Calculated properties

formula & space group & case & theory & remark & IP [eV] & lab value \\
\hline
indium antimonide (InSb) & - & (110) face, 13.8 Å film & DFT-PBEsol & - & 4.53 & ionisation energy 4.84 eV (single crystal, (110) face, 1x1 surface) \\
ordered Cd0.2Hg0.2Zn0.6S & R3m, no. 160 & (11-20) face, 5.9 Å film & DFT-PBEsol & - & 6.02 & - \\
lutetium copper sulfide (LuCuS2) & P3m1, no. 156 & (11-20) face, 7.6 Å film & HSEsol & - & 5.48 & - \\
ordered Ge0.5Si0.5O2 & I41md, no. 109 & (110) face, 4.3 Å film & PBEsol+D3(BJ) & - & 8.58 & - \\
InGa2P2Sb & I-4m2 & (100) surface, 4.1 Å film & DFT-PBEsol & - & 4.76 & - \\
CsCl-type KCl & - & (110) face, 8.1 Å film & DFT-PBE & - & 5.54 & KCl (Fm-3m): ionisation energy 8.6 eV (slow-electron absorption) \\
CdZnSSe & R3m & (11-20) surface, 8.1 Å film & DFT-PBEsol & - & 5.87 & - \\
gold aluminum telluride (AuAlTe2) & P3m1, no. 156 & (11-20) face, 8.8 Å film & DFT-r2SCAN & - & 5.41 & - \\
SiO2 & C2221, no. 20 & (110) face, 4.3 Å film & DFT-r2SCAN & - & 8.80 & SiO2 (amorphous): ionisation energy 9.4 eV \\
ordered In0.5Al0.5P0.5As0.5 & R3m, no. 160 & (11-20) face, 8.2 Å film & DFT (LDA) & - & 5.45 & - \\
BiSbTe3 & - & neutral Sb-on-Bi antisite (Sb_{Bi}) in a sheet, 35-atom cell & PBEsol+D3(BJ) & - & 5.25 & - \\
ZnGeN2 & P21/c & (010) surface, 6.4 Å film & DFT (LDA) & - & 6.12 & - \\
karrooite (MgTi2O5) & Cmcm, no. 63 & (001) face, 15.2 Å film & r2SCAN+rVV10 & - & 6.44 & - \\
ZrSSe & P3m1, no. 156 & isolated sheet, 1 layer & DFT-HSE06 & doubtful & 6.23 & - \\
CuPt-ordered Ga0.5Al0.5As & - & (11-20) face, 12.0 Å film & BLYP & - & 4.82 & - \\
Sb2SeTe2 & R3m & sheet, 2 layers & DFT (LDA) & doubtful & 4.67 & - \\
Si2CGe & R3m, no. 160 & (11-20) face, 3.5 Å film & DFT-PBE & - & 4.80 & - \\
ordered ZrPtGe0.5Si0.5 & R3m, no. 160 & (11-20) face, 4.4 Å film & DFT-PBE & - & 3.90 & - \\
ScGaZnO4 & R3m & (11-20) surface, 4.9 Å film & DFT (LDA) & - & 5.94 & - \\
theta-Al2O3 & C2/m & (100) surface, 22.9 Å film & DFT-PBEsol & - & 6.81 & - \\
bismuth indium selenide (BiInSe3) & - & isolated sheet & PBE+D3(BJ) & - & 5.84 & - \\
BiPO4 & Cmcm, no. 63 & (100) face, 10.5 Å film & HSE06@PBE & - & 8.43 & - \\
InAl4P3As2 & Cm & (010) surface, 6.0 Å film & DFT-PBE & - & 5.43 & - \\
ordered Ga0.8Al0.2Sb & Imm2, no. 44 & (100) face, 4.3 Å film & DFT-HSE06 & - & 5.33 & - \\
ordered Hf0.5Zr0.5O2 & P21, no. 4 & (100) face, 15.1 Å film & DFT-PBEsol & - & 7.27 & - \\
indium oxide (In2O3) & C2/c, no. 15 & (001) face, 7.9 Å film & HSE06@PBE & - & 7.63 & In2O3 (Ia-3): ionisation energy 8.15 eV \\
β-InSe & - & isolated sheet, 1 layer & DFT-HSE06 & - & 6.50 & - \\
HfSe3 & - & sheet & DFT-r2SCAN & - & 5.59 & - \\
Sb2S3 & R-3m & sheet, 1 layer & revPBE & - & 5.73 & - \\
Sn2S3Se & Pm & sheet, 2 layers & HSEsol & doubtful & 6.71 & - \\
ordered In0.75Ga0.25N & Cm, no. 8 & (010) face, 7.0 Å film & DFT-r2SCAN & - & 5.58 & - \\
ordered Hf0.5Ti0.5O2 & I-4m2, no. 119 & (100) face, 5.9 Å film & PBEsol+U & - & 6.48 & - \\